First-principles data

PBE+D3 gives AuCu3-type LaPb3 a Poisson's ratio (Hill average) of 0.318, a longitudinal speed of sound in a polycrystal of 2.710 km/s, a transverse speed of sound in a polycrystal of 1.399 km/s and an elastic Debye temperature of 150.1 K.
rSCAN gives half-Heusler TiNiGe in F-43m a Poisson's ratio (Hill average) of 0.255, a longitudinal speed of sound in a polycrystal of 6.539 km/s, a transverse speed of sound in a polycrystal of 3.748 km/s and an elastic Debye temperature of 505.7 K.
When Mo3Ge (Pm-3n) is measured, the Debye temperature is 510 K (polycrystal, calorimetric, low-temperature specific heat). GGA-PBE gives A15 Mo3Ge in Pm-3n a Poisson's ratio (Hill average) of 0.285, a longitudinal speed of sound in a polycrystal of 6.338 km/s, a transverse speed of sound in a polycrystal of 3.474 km/s and an elastic Debye temperature of 465.2 K.
In the lab, HfO2 (P21/c) shows a Debye temperature of 484 K (polycrystal, from elastic constants, from sonic-resonance elastic moduli). In the lab, HfO2 (phase not stated) shows a Poisson's ratio of 0.2. GGA-PBE predicts that cubic HfO2 in Fm-3m has a Poisson's ratio (Hill average) of 0.305, a longitudinal speed of sound in a polycrystal of 6.132 km/s, a transverse speed of sound in a polycrystal of 3.248 km/s and an elastic Debye temperature of 487.9 K.
Experimentally, C (Fd-3m) has a Poisson's ratio of 0.07 (diamond, 298 K), a Vickers hardness of 7000 kgf/mm², or 68.65 GPa (diamond), a longitudinal speed of sound of 18.2 km/s (diamond, 298 K), a transverse speed of sound of 12.3 km/s (diamond, derived from measured elastic constants) and a Debye temperature of 1860 K (diamond, 3-layer polytype, calorimetric, fitted where Cm = half of 3R). WC predicts that cubic diamond (C) has a Poisson's ratio (Hill average) of 0.079, a Vickers hardness (empirical estimate) of 76.77 GPa, a longitudinal speed of sound in a polycrystal of 17.92 km/s, a transverse speed of sound in a polycrystal of 12.11 km/s and an elastic Debye temperature of 2196 K.
PW91 predicts that L12 YIn3 has a Poisson's ratio (Hill average) of 0.305, a longitudinal speed of sound in a polycrystal of 3.474 km/s, a transverse speed of sound in a polycrystal of 1.839 km/s and an elastic Debye temperature of 208.8 K.
LDA predicts that rock-salt BaS in Fm-3m has a Poisson's ratio (Hill average) of 0.270, a longitudinal speed of sound in a polycrystal of 4.440 km/s, a transverse speed of sound in a polycrystal of 2.492 km/s and an elastic Debye temperature of 262.4 K.
optB88-vdW gives Mg4PbSiO8 in F-43m a Poisson's ratio (Hill average) of 0.286, a longitudinal speed of sound in a polycrystal of 6.765 km/s, a transverse speed of sound in a polycrystal of 3.705 km/s and an elastic Debye temperature of 549.7 K.